{"compound": "Ir2S3", "space_group": "Pbcn", "method": "optB88-vdW", "a-axis length [angstrom]": 8.563, "cell length b [angstrom]": 6.080, "cell length c [angstrom]": 6.218}
{"compound": "WOF4", "space_group": "P-1", "method": "SCAN", "a-axis length [angstrom]": 5.060, "cell length b [angstrom]": 8.598, "cell length c [angstrom]": 8.636, "unit cell angle ∠(b, c) [deg]": 112.41, "lattice angle β [deg]": 93.87, "γ [deg]": 93.75}
{"compound": "ZnSeO3", "space_group": "Pbca", "method": "r²SCAN0", "a-axis length [angstrom]": 6.181, "cell length b [angstrom]": 11.929, "cell length c [angstrom]": 7.239, "expt.": "a = 6.225, b = 11.976, c = 7.188 Å (diffraction, on the paper's own axes)"}
{"compound": "filled skutterudite Os4LaSb12", "method": "MS2", "a-axis length [angstrom]": 9.320, "expt.": "a = 9.303 Å (filled skutterudite)"}
{"compound": "half-Heusler NiDySb", "method": "r²SCAN0", "a-axis length [angstrom]": 6.282, "expt.": "a = 6.298 Å (powder)"}
{"compound": "jeppeite (K2Ti6O13)", "space_group": "C2/m", "method": "revTPSS", "a-axis length [angstrom]": 15.679, "cell length b [angstrom]": 3.814, "cell length c [angstrom]": 9.137, "lattice angle β [deg]": 99.70}
{"compound": "Cr3Si-type V3Ge", "method": "optB88-vdW", "a-axis length [angstrom]": 4.751, "expt.": "a = 4.769 Å (beta-W type (A15), X-ray diffraction)"}
{"compound": "Li3NiCoMnO6", "space_group": "C2", "method": "revPBE+D3", "a-axis length [angstrom]": 4.939, "cell length b [angstrom]": 8.577, "cell length c [angstrom]": 4.962, "lattice angle β [deg]": 109.51}
{"compound": "melilite-type ZnCa2Si2O7", "method": "GGA-PBEsol", "a-axis length [angstrom]": 7.796, "cell length c [angstrom]": 4.982, "expt.": "a = 7.828, c = 5.014 Å (diffraction)"}
{"compound": "Cr3Ir", "space_group": "Pm-3n", "method": "BLYP", "a-axis length [angstrom]": 4.741, "expt.": "a = 4.678 Å (A15)"}
{"compound": "tetragonal γ-AlLiO2", "method": "rVV10", "a-axis length [angstrom]": 5.213, "cell length c [angstrom]": 6.288, "expt.": "a = 5.171, c = 6.284 Å (γ)"}
{"compound": "C14 YOs2", "space_group": "P63/mmc", "method": "GGA-PBE", "a-axis length [angstrom]": 5.318, "cell length c [angstrom]": 8.874, "expt.": "a = 5.307, c = 8.786 Å (MgZn2 type (C14))"}